Task: estimate the r2SCAN result for cubic BaMoO3 (at 2 GPa).
Answer: V/N 13.1 Å3/atom

Task: estimate the SevenNet-0 (machine-learned potential) result for Cu5NiSn2 in Pmm2, #25.
Answer: V/N 14.1 Å3/atom

Task: estimate the LDA result for ordered GaTe0.25Se0.5S0.25 in P3m1, #156 (-3% biaxial strain in the (0001) plane).
Answer: V/N 23.4 Å3/atom

Task: estimate the MACE-MPA-0 (machine-learned potential) result for MgZnSiO4 in Imma, #74 (-2.4% uniaxial strain along [010]).
Answer: V/N 9.8 Å3/atom

Q: What does PBEsol give for GeHf3O8 in Pmmm, #47?
A: The V/N is 11.7 Å3/atom.

Q: What does PBEsol give for PbSiGe6 in Amm2, #38 (-1.6% uniaxial strain along [010])?
A: The V/N is 24.9 Å3/atom.

Q: What does PBE give for A15 V3Ga in Pm-3n?
A: The V/N is 13.7 Å3/atom.

Q: What does PBE give for rock-salt niobium carbide in Fm-3m, #225?
A: The V/N is 11.3 Å3/atom.
When NbC (Fm-3m) is measured, the volume is 11.16 Å³/atom (diffraction).

Task: estimate the PET-MAD-S 1.6 (machine-learned potential) result for Sb4N3F3 in C2/m, #12 (at 12 GPa).
Answer: V/N 13.3 Å3/atom

Q: What does PET-MAD-S 1.6 (machine-learned potential) give for Ru3Ir in Pmm2, #25 (-1.5% biaxial strain in the (010) plane)?
A: The V/N is 13.4 Å3/atom.

Q: What does PBEsol give for zinc-blende ZnS in F-43m (-0.8% uniaxial strain along [001])?
A: The V/N is 19.2 Å3/atom.
In the lab, unstrained ZnS (F-43m) shows a volume of 19.09 Å³/atom (diffraction).

Task: estimate the PBEsol result for La2Au4GaSb in R-3m, #166.
Answer: V/N 22.1 Å3/atom

Q: What does PET-OMat-S (machine-learned potential) give for CuAu-type copper indium diselenide (+2% uniaxial strain along [001])?
A: The V/N is 25.5 Å3/atom.
When unstrained CuInSe2 (I-42d) is measured, the volume is 24.29 Å³/atom (diffraction).

Task: estimate the PBE result for ordered LuSc0.5In0.5N2 in I-4m2, #119.
Answer: V/N 13.1 Å3/atom

Q: What does PBE give for CeCo2GeSi in I4mm?
A: The V/N is 15.9 Å3/atom.

Task: estimate the GFN1-xTB (tight binding) result for CuPt-ordered Ga0.5Al0.5As in R3m, #160 (+2.4% uniaxial strain along [0001]).
Answer: V/N 23.1 Å3/atom

Q: What does PBEsol give for α-GaPO4 in P3121?
A: The V/N is 13.0 Å3/atom.
Experiment gives GaPO4 (P3121) a volume of 12.60 Å³/atom (173 K, diffraction).

Q: What does PET-MAD-S 1.6 (machine-learned potential) give for Sc2In in P63/mmc, #194?
A: The V/N is 23.1 Å3/atom.

Task: estimate the LDA result for SnPbSSe in Pm.
Answer: V/N 24.8 Å3/atom

Task: estimate the GFN1-xTB (tight binding) result for ordered Ge0.75Si0.25 in C2/m, #12 (+0.8% biaxial strain in the (100) plane).
Answer: V/N 24.0 Å3/atom

Q: What does rev-vdW-DF2 give for TiAl3O6 in R3, #146 (+2.25% biaxial strain in the (0001) plane)?
A: The V/N is 9.5 Å3/atom.

Task: estimate the SevenNet-l3i5 (machine-learned potential) result for Zr3N2 in R-3c, #167 (-1.5% biaxial strain in the (10-10) plane).
Answer: V/N 14.5 Å3/atom

Task: estimate the optB88-vdW result for TaN (tantalum nitride) in P63/mmc, #194.
Answer: V/N 10.8 Å3/atom
In the lab, TaN (P63/mmc) shows a volume of 9.89 Å³/atom (diffraction).

Q: What does PBE give for YSc2InN4 in I-4m2, #119 (+1% biaxial strain in the (001) plane)?
A: The V/N is 12.9 Å3/atom.